How well do first-principles methods describe Ca2(HF)2(AsF6)(HF2)2F (P4322)?

Volume: calculated: r2SCAN 11.17 Å³/atom | lab: 11.20 Å³/atom (diffraction)